First-principles data

- Ru₄Pb₄O₁₃ in I4̄m2, neutral oxygen-site vacancy (site 1 of 3), supercell of 42 atoms: DFT-PBEsol mean outward shift of the defect site's first shell of neighbours 0.075 Å, largest shift of a host atom 0.130 Å
- Zn₂SnSiN₄ in Pc: PBE+D3 hole mass (harmonic mean over directions) 0.914 m_e
- CsCl-type PtAl, (110)-oriented surface, 6.6 Å slab: WC work function 4.84 eV
- beta-GaN, (110)-oriented surface, 11.0 Å slab: SevenNet-0 (machine-learned potential) surface energy 1.58 J/m2
- SrZn₂Ag in P4/mmm, (110)-oriented surface, 12.1 Å slab: RPBE work function 2.80 eV
- In₃NAs₂ in Imm2, (100)-oriented surface, 8.0 Å slab: PBE+D3(BJ) theoretical band gap 0.78 eV
- PbSe in I4/mmm: rev-vdW-DF2 volume 29.3 Å³/atom [measured: PbSe (Fm-3m): volume = 28.45 Å³/atom (120 K, diffraction)]
- 4H-CdI₂, 2D form, 2-layer-thick film: DFT (LDA) electron effective mass 0.41 m_e
- gamma-TiAl in P4/mmm, (110)-oriented surface, 16.0 Å slab: DFT-PBE density of states within about 0.2 eV of the Fermi level 0.997 states/eV per atom
- B19 WIr in Pmma, (001) surface, 4.9 Å film: DFT-PBE work function 5.11 eV
- WHfSe2Te2 in P-6m2: r²SCAN+D3(BJ) density of states within about 0.4 eV of the Fermi level 0.357 states/eV per atom
- CoNiCu in Imm2, (100)-oriented surface, 4.9 Å slab: PET-OMat-S (machine-learned potential) surface energy 2.18 J/m2
- La₂C₂IBr, neutral bromine on the iodine site in a sheet, supercell of 24 atoms: DFT (LDA) density of states within about 0.4 eV of the Fermi level 0.247 states/eV per atom
- Mg₄ZnO₅ in Immm, (001)-oriented surface, 22.6 Å slab: DFT-PBE surface energy 2.14 J/m2
- Na₃BiO₄ in I4̄2m, (100)-oriented surface, 13.1 Å slab: HSE06@PBE theoretical band gap 2.35 eV [measured: bulk Na3BiO4 (monoclinic, P2/c): band gap = 2.61 eV (powder)]
- Al₄Sb₃As in P4̄3m: DFT-PBE (remark: doubtful) mean electronic relative permittivity 11.80